CoBe3 [Pm-3m], (111) surface, no spin by PBE -> work function 5.12 eV
Na3ScF6 (sodium hexafluoroscandate) [R3, rhombohedral], (0001) surface plane by r2SCAN -> surface energy 0.40 J/m²
Pd(100) surface at 350 K under an incident Pd flux of 0.05 ML/s by PBE -> terrace barrier 0.730 eV, descent barrier 0.856 eV
threefold-coordinated oxygen vacancy adjacent to La and Mg in polar HfO2 at Δμ(O) = −2 eV by our DFT code (r2SCAN, Freysoldt) -> depth of the first electron 1.06 eV, correlation energy U 0.891 eV, binding energy 3.10 eV
GaCd2BiO6 [R3, rhombohedral] by r2SCAN (remark: no self-trapped carrier was found) -> electron self-trapping energy 0.00 eV
H|Ge1Si1|H at −1% strain with 20×10¹² holes per cm² by our DFT code (LDA, rigid bands) -> Stark shift of the gap 51 meV, capacitance-equivalent thickness 1.67 nm
(10-14)-oriented ilmenite-type VCuO3 surface [R-3, rhombohedral] by r2SCAN+rVV10 -> surface energy 0.84 J/m²
PrHoAl4 [Immm] by r2SCAN -> density 5.22 g/cm³, energy above competing phases 50 meV/atom, states at Fermi level 0.40 per eV per atom
Ca3BaTe4 [R-3m, rhombohedral] by r2SCAN+rVV10 -> formation energy -1.95 eV per atom
(001)-oriented Ni6Pr2La3Ba surface [P21/m, monoclinic], no spin by r2SCAN -> work function 2.06 eV
VMo2S4 [C2/m] by r2SCAN -> magnetic moment 0.00 μB per atom
(0001)-oriented Bi4K3Te8 surface [P-3m1, trigonal] by r2SCAN -> work function 5.88 eV
AgYTe2 [Pnma, orthorhombic] by r2SCAN+rVV10 -> magnetic moment 0.00 μB per atom
(10-11)-oriented Mo6ScS8 surface [R-3, rhombohedral] by r2SCAN -> surface energy 0.47 J/m²
Cu2O:Na ([Na] = 10^17.5 cm⁻³, growth temperature 450 °C, anion share 1) by our DFT code (r2SCAN) (remark: an upper limit) -> log10 of the compensating charge per cm³ 12
Al2PbS4 [Cccm, orthorhombic] by r2SCAN -> magnetic moment 0.00 μB per atom
ZrO2: monoclinic ZrO2 with 2 Cl and 1 F added, and 2 O removed, in charge state +1, structure 07a1d5 by r2SCAN -> energy from the start -2.25 eV
CdBrCl [Pnma], interstitial H by r2SCAN+rVV10, against HSE06's band edges -> interstitial hydrogen's donor level below the conduction-band bottom 0.76 eV, defect's acceptor level, above the valence-band top 3.03 eV, defect's deepest level, from the nearer band edge 0.76 eV
Nb2Na2Rb6O9 [P-1, triclinic] by LDA -> volume 18.5 Å³ per atom
IrB [P63/mmc] by PBE -> volume 10.6 Å³ per atom
bcc beryllium by r2SCAN -> formation energy 0.10 eV per atom
CdTeO4 (cadmium tellurate) [P21/c, monoclinic] by HSE06 -> computed band gap 2.14 eV
F–Si(O)(O)–O–Si(O)–CH3 dimer configuration (ε = −1%) by PBE -> strain and crowding energy 1.11 eV per dimer, ionisation energy 4.79 eV
YAsSe [P4/nmm] by r2SCAN+rVV10 -> volume 22.0 Å³ per atom
gallium-doped 4H-SiC with a doping concentration of 10^18.5 cm⁻³, grown at 1525 °C, an anion share of 0.8 and a hydrogen pressure of 10^0 bar by VASP (PBEsol with hybrid band edges) (remark: hydrogen from H2 or its compound with the anion, whichever gives it the lower chemical potential) -> log10 of the holes per cm³ 15.28, supersaturation 0.334 eV
F–Si(O)–O–Si–NH2 dimers at +2% strain by Quantum ESPRESSO (PBE, equivalent core) -> Si 2p shift of the right atom 1.48 eV
carbon in +2%-strained Al18Ga28In2N48 by VASP (PBEsol, Makov-Payne) -> (+/−) depth -0.395 eV, correlation energy U 0.863 eV, optical ionisation energy 0.485 eV
PbYBa [I4/mmm, tetragonal] by PBE -> density 6.22 g/cm³, energy above competing phases 36 meV/atom, cohesive energy 3.51 eV/atom, states at Fermi level 0.36 per eV per atom
thenardite (disodium sulfate) by r2SCAN -> volume 12.5 Å³ per atom; vs experiment: volume = 12.67 Å³/atom (diffraction)
(001)-oriented HgMgGeS4 surface [I-4, tetragonal] by HSE06, with the vacuum from r2SCAN -> ionisation energy by HSE06 7.50 eV, electron affinity by HSE06 4.85 eV
diamond (C) containing 10^19 B atoms/cm³, synthesized in 10^−1 bar of hydrogen at 1100 °C and subsequently heat-treated at 600 °C by VASP (PBEsol) (remark: hydrogen from H2 or its compound with the anion, whichever gives it the lower chemical potential; in holes, at the solubility limit) -> log10 of the doping limit per cm³ 18.28
B31 nickel monosilicide by r2SCAN -> computed band gap 0.00 eV; vs experiment: band gap = 0 eV (a metal, no gap)